Simulation summary

compound; symmetry; system; theory; remark; result; experiment
HfSrO3; No. 63; -; GGA-PBE; doubtful; hole eff. mass (directional harmonic avg.) 1.814 m₀; -
TaTiCN; P4/mmm; +1.8% shear strain between [001] and [100]; r²SCAN; -; "DOS within ~0.2 eV of EF 0.334 states/eV per atom; average Fermi velocity 8.316 10⁵ m/s; strain energy Es 1.785 meV per atom; shear stress 3.114 GPa"; -
InCuF4; No. 166; -; SevenNet-l3i5 (machine-learned potential); without LO-TO splitting; highest-frequency Γ mode without LO–TO splitting 371 1/cm; -
LiMnF3; R-3; -1% biaxial strain in the (11-20) plane; r²SCAN; -; net magnetic moment μ 0.00 μB per atom; -
Co3PdSi8; C2/m; -; r²SCAN; -; cell volume per atom 13.2 Å³/atom; -
In4CdMgO8; No. 216; -; PBEsol+D3; doubtful: it includes the strain energy of another functional's geometry; E_form -1.82 eV atom⁻¹; -
AlGaIn2N4; No. 156; -; PET-MAD-S 1.6 (machine-learned potential); -; C44 62.66 GPa; -
TiTa2Hf2Se10; No. 156; under biaxial strain of +1.5% in the (0001) plane; PBE+D3(BJ); -; "lattice parameter a 3.611 Å; c-axis length 30.04 Å; crystallographic density Dx 7.618 g/cc; average nearest-neighbor distance 2.623 Å; shortest Ta–neighbor distance in the first coordination shell 2.625 Å; distance from Ta to its farthest first-shell neighbor 2.627 Å"; -
NbTaSc2O8; No. 3; -; optB88-vdW; -; theoretical lowest direct bandgap 3.641 eV; -
Pb2SSe; R-3m; -; SevenNet-0 (machine-learned potential); -; cell volume per atom 28.6 Å³/atom; -
CsNaGeH6; No. 216; -; PBE+D3(BJ); -; theoretical lowest direct bandgap 1.187 eV; -
Pt2SrBaO6; No. 187; -; GGA-PBEsol; -; conduction-band effective mass 0.88 m₀; -
LaLuTe6; -; sheet, ε_biax = -1.5% in plane; GGA-PBE; -; "average nearest-neighbor distance 3.113 Å; separation of the outermost nuclei along the surface normal 9.432 Å; shortest Te–neighbor distance in the first coordination shell 3.037 Å; distance from Te to its farthest first-shell neighbor 3.413 Å"; -
FeMg3Si2O8; No. 26; uniaxial strain ∥ [010]: +1.5%; GGA-PBEsol; -; "highest spin magnetic moment among all atomic sites 3.572 Bohr magnetons; strain energy Es 1.724 meV per atom; uniaxial stress (tension positive) 3.713 GPa"; -
Al4Cu; No. 139; -; LAK; -; DOS within ~0.2 eV of EF 0.314 states/eV per atom; -
InB5P6; No. 189; -; DFT-LDA; -; cell volume per atom 16.8 Å³/atom; -
type-VIII clathrate Si; -; -; GLLB-SC; -; theoretical lowest direct bandgap 2.380 eV; Si (Fd-3m): smallest direct gap 3.38 eV (298 K, approximate, transition at zone centre, electromodulation reflectance)
L12 InPt3; No. 221; +1.6% biaxial strain parallel to (111), zero out-of-plane strain; GGA-PBEsol; -; theoretical bandgap energy 0.00 eV; unstrained InPt3 (Cu3Au type, Pm-3m): band gap 0 eV (a metal, no gap)
CrMnBi2; P-3m1; on the lattice of CrMnSb2; GGA-PBE; -; "DOS within ~0.2 eV of EF 0.574 states/eV per atom; average Fermi velocity 4.636 10⁵ m/s; degree of spin polarisation around EF 16.21 %; highest spin magnetic moment among all atomic sites 3.044 Bohr magnetons"; -
NiFeB2; No. 38; uniaxial strain ∥ [010]: +1.2%; GGA-PBE; -; "DOS within ~0.2 eV of EF 0.376 states/eV per atom; average Fermi velocity 3.501 10⁵ m/s; degree of spin polarisation around EF 14.50 %; highest spin magnetic moment among all atomic sites 1.130 Bohr magnetons"; -
Ni2CoIrSi4; No. 6; under biaxial strain of +3% in the (001) plane; GGA-PBE; -; cell volume per atom 13.2 Å³/atom; -
Ga2Al2P2AsSb; No. 8; -; GLLB-SC; -; theoretical lowest direct bandgap 1.189 eV; -
ZrSiO4; No. 216; -; SevenNet-0 (machine-learned potential); -; bulk modulus K 107 GPa; ZrSiO4 (I41/amd): bulk modulus 229.3 GPa (single crystal, 295 K, Voigt-Reuss-Hill average of measured adiabatic elastic constants)
HfZrN2; No. 123; in the ZrTiN2 lattice; GGA-PBEsol; -; θD from the mean sound velocity 632.1 K; -